Simulation summary

Crystal & Symmetry & Case & Functional & Average volume per atom [Å^3/atom] & observed \\
\hline
Pt8Ge3Si5 & Pm & under uniaxial strain of -1% in the [100] direction & r2SCAN & 16 & - \\
copper indium selenide CuInSe2 & Pmn2_1 & - & PBEsol & 25 & CuInSe2 (I-42d): volume 24.26 Å³/atom (diffraction) \\
Sc2SbFeO6 & Cm & - & PET-OMat-S (machine-learned potential) & 17 & - \\
lithium lanthanum titanium oxide LiLaTi2O6 & I-42m & - & BLYP & 12 & - \\
L21 Ni2ZnGe & - & - & r2SCAN & 12 & - \\
GaAl5PSb4As & Pm & (100) biaxial strain, ε = +1.5% & PET-OMat-S (machine-learned potential) & 28 & - \\
Ti-W compound Ti2W5 & Fmmm & under uniaxial strain of +1.5% in the [001] direction & PBEsol & 16 & - \\
Sc2SnSiO7 & Cm & - & SevenNet-l3i5 (machine-learned potential) & 13 & - \\
ScVAs2Br2 & Pm & - & PBE+D3(BJ) & 23 & - \\
lanthanum yttrium gallium oxide LaYGa2O6 & I-42m & - & r²SCAN+rVV10 & 11 & - \\
In3Ga2P4As & R3m & -1.5% uniaxial strain along [0001] & SevenNet-0 (machine-learned potential) & 25 & - \\
SbFeO3 & P4mm & - & rev-vdW-DF2 & 13 & - \\
Mo4SeTe7 & Pm & - & PBE+D3(BJ) & 24 & - \\
Cs2KHoCl6 & Fm-3m & - & PET-OMat-S (machine-learned potential) & 36 & - \\
BeMg3O4 & I-42m & - & PET-OMat-S (machine-learned potential) & 11 & - \\
1T-HfSe2 & P-3m1 & (0001) biaxial strain, ε = +2% & PBE+D3(BJ) & 25 & - \\
CsSnClIBr & P4/mmm & +2.4% uniaxial strain along [100] & PBE & 43 & - \\
Hf-V-W compound HfVW & Imma & - & PET-OMat-S (machine-learned potential) & 17 & - \\
Ti2NbCo9 & Cmmm & +2.4% uniaxial strain along [100] & r2SCAN & 11 & - \\
Ni-Fe compound Ni3Fe & R-3m & pressurized to 9 GPa & SevenNet-0 (machine-learned potential) & 10 & Ni3Fe (Pm-3m) at ambient pressure: volume 11.14 Å³/atom (diffraction) \\
Cu & Fm-3m & under uniaxial strain of +2% in the [111] direction & PET-OMat-S (machine-learned potential) & 12 & unstrained Cu (Fm-3m): volume 11.58 Å³/atom (diffraction) \\
Pd4HfSi & Pmmn & - & PBE & 16 & - \\
Zn2PH & P-6m2 & pressurized to 6 GPa & PBEsol & 15 & - \\
WMoO6 & Pmn21 & +2% biaxial strain in the (010) plane & rev-vdW-DF2 & 13 & - \\
Mo-Cr compound Mo2Cr & P-3m1 & - & PBEsol & 14 & - \\
Ge4ScBi3Te10 & Pm & (001) biaxial strain, ε = -0.75% & PBEsol & 30 & - \\
platinum palladium silicide PtPdSi & Pm & - & SevenNet-l3i5 (machine-learned potential) & 15 & - \\
HfZrSi2O8 & I-4m2 & (001) biaxial strain, ε = +1.5% & MACE-MPA-0 (machine-learned potential) & 11 & - \\
Ca2Au3Sb3O8 & R32 & - & SevenNet-l3i5 (machine-learned potential) & 15 & - \\
FePtGeSi & P2_1 & - & PET-OMat-S (machine-learned potential) & 14 & - \\
magnesium aluminum zirconium oxide MgAl2ZrO6 & I-42m & pressurized to 5 GPa & PBEsol & 9 & - \\
NbReSSe3 & P3m1 & - & PBE+D3(BJ) & 20 & - \\